First-principles data

At the PET-MAD-S 1.6 (machine-learned potential) level, Fr2PI4Br in I4mm, #107 shows a volume of 46.5 Å³/atom.
According to r2SCAN, V10InGa in C2/m has a volume of 14.0 Å³/atom.
At the r2SCAN+rVV10 level, Y3RuNi2 in P4/mmm, #123 shows a volume of 19.0 Å³/atom.
At the WC level, Ba2Ag in P-3m1, #164 shows a volume of 46.0 Å³/atom.
According to PBEsol, Ni2CuAl in Pmmm has a volume of 11.2 Å³/atom.
According to HSE06, CoPdZn2N in P4/mmm, #123 has a volume of 12.1 Å³/atom.
As measured, CsNdO2 (P63/mmc) at ambient pressure has a volume of 20.03 Å³/atom (diffraction). According to r2SCAN, CsNdO2 in R-3m, #166 (at a pressure of 2 GPa) has a volume of 19.5 Å³/atom.
According to BEEF-vdW, Cs2CdSnCl6 in Fm-3m, #225 has a volume of 33.9 Å³/atom.
At the BEEF-vdW level, Al3In3SbAs5 in Cm, #8 shows a volume of 28.5 Å³/atom.
According to r2SCAN, Hf2TiGeO8 in Cmm2 has a volume of 11.2 Å³/atom.
According to rev-vdW-DF2, Hf2ZrS2Se4 in C2/m, #12 (biaxially strained by -1% in the (001) plane) has a volume of 24.0 Å³/atom.
According to MACE-MPA-0 (machine-learned potential), RbBiIn2I6 in R3 has a volume of 51.2 Å³/atom.